Computed values

According to DFT-PBE, lutetium titanium hydride (Lu$_{3}$TiH$_{8}$) (space group Pm$\bar{3}$m) has a transverse acoustic velocity v$_{T}$ in polycrystalline form of 2.766 km s⁻¹ and a Θ$_{D}$ (elastic) of 429.4 K.

According to PW91, cubic Laves phase MgCu$_{2}$ has a volume of 14.6 Å³ per atom. In the lab, it shows a volume of 14.42 Å³/atom (diffraction).

According to DFT-PBEsol, B2 LiMg (space group Pm-3m) has a ρ of 1.307 g/cc, an average nearest-neighbor distance of 2.955 Å, a lattice parameter a of 3.412 Å and an average Mg-site bond length (8 nearest neighbors) of 2.955 Å.

According to DFT-PBEsol, calcium carbide (CaC$_{6}$) (space group Pm$\bar{3}$m) (on the lattice of CaB6) has a density of states within about 0.2 eV of the Fermi energy of 0.475 states/eV per atom.

According to DFT-r2SCAN, niobium hafnium carbide (Nb$_{2}$Hf$_{2}$C$_{3}$) (space group I4/mmm) has a compression modulus of 234 GPa.

According to DFT-r2SCAN, niobium antimonide (Nb$_{3}$Sb) (space group Pm$\bar{3}$n) (at 9 GPa) has a λ of 0.328 and a mean free path of electrons at 300 K of 6.255 nm. In the lab, Nb3Sb (A15, Pm-3n) at ambient pressure shows an electron–phonon coupling constant of 0.3.

According to DFT (LDA), Mg2Cd (space group Fm-3m) has a density of states within about 0.2 eV of the Fermi energy of 0.478 states/eV per atom, a mean carrier speed at the Fermi energy of 9.479 10⁵ m/s, a direction-averaged Drude plasma frequency of 7.279 eV and a (ρλ)_avg over directions of 9.727 10⁻¹⁶ Ω m².

According to DFT-PBEsol, AlB2-type yttrium diboride has a room-temperature resistivity of 12.9 μΩ·cm. As measured, it has a resistivity of 39 μΩ cm (300 K).